DFT results

| Formula | Space group | Case | lab value | Functional | λep | Conduction-electron mean free path at room temperature [nm] |
|---|---|---|---|---|---|---|
| rocksalt TaC | - | - | electron–phonon coupling constant = 0.62 | DFT (r2SCAN) | 0.994 | 3.567 |
| Ta | Im-3m, cubic | - | electron–phonon coupling constant = 0.73 (tunnelling) | DFT (r2SCAN) | 1.022 | 3.338 |
| purple plague (AuAl2) | Fm-3m | at 5 GPa | - | DFT (PBEsol) | 0.316 | 19.61 |
| cubic NbC | - | - | electron–phonon coupling constant = 0.6 (rock salt, powder, by McMillan's formula, specific heat and Tc with McMillan formula) | DFT (PBEsol) | 0.803 | 4.094 |